Simulation summary

rock salt GaN by SevenNet-l3i5 (machine-learned potential) → polycrystalline longitudinal sound velocity 6.946 km s⁻¹, isotropic aggregate V_S 3.760 km s⁻¹, Debye characteristic temperature from elastic data 584.5 K [experimental value: GaN (P63mc): longitudinal speed of sound = 7.8 km/s (from the single-crystal elastic constants), transverse speed of sound = 4.44 km/s (from the single-crystal elastic constants); GaN (wurtzite, P63mc): Debye temperature = 600 K]
Hf3Si3N8 in Pm, No. 6 by PET-MAD-S 1.6 (machine-learned potential) → cell volume per atom 13.2 A^3/atom
L12 Fe3Pt in Pm-3m, +2% biaxial strain in the (001) plane, other dimensions held by CHGNet 0.3.0 (machine-learned potential) → min. optical phonon freq. at Γ (imag. as negative) -52.16 cm⁻¹
Co2Pd2Mn in R3m, No. 160, under biaxial strain of +2.4% in the (0001) plane by LAK → total magnetic moment per atom 1.67 μ_B/atom
monoclinic HfO2, under biaxial strain of +2% in the (001) plane by PW91 → computed energy gap 3.86 eV [experimental value: unstrained HfO2 (monoclinic, P21/c): band gap = 5.8 eV]
LiLaW2Se8 in I-4, No. 82 by HSE06@PBE → computed direct band gap 1.180 eV
In6P5As in P3m1, No. 156 by vdW-DF-C09 → ΔH_f -0.16 eV per atom
rutile SnO2 in P42/mnm by PET-OMAD-S (machine-learned potential) → Hill shear modulus 61.44 GPa, VRH-averaged elastic modulus E 165.7 GPa, c11 194.0 GPa, c12 178.6 GPa, c13 136.5 GPa, c33 387.4 GPa [experimental value: shear modulus = 101.7 GPa, Young's modulus = 230 GPa (typical, dense ceramic), C11 = 261.7 GPa (single crystal), C12 = 177 GPa (single crystal, ultrasonic pulse superposition), C13 = 155.5 GPa (single crystal), C33 = 449.6 GPa (single crystal)]
ordered Sn0.125Ge0.75Si0.125 in R3m, No. 160, under biaxial strain of -1% in the (11-20) plane by WC → cell volume per atom 24.2 A^3/atom
PbSiO3 in Pm-3m, +1.6% biaxial strain in the (111) plane, other dimensions held by PBE+SOC → effective mass of electrons 0.26 m_e
MgCdSn2O6 in R3, No. 146 by DFT-PBE → m_h* (harmonic average over directions) 2.342 m_e
Ge2V2Te5 in P-3m1 by rVV10 → total magnetic moment per atom 0.45 μ_B/atom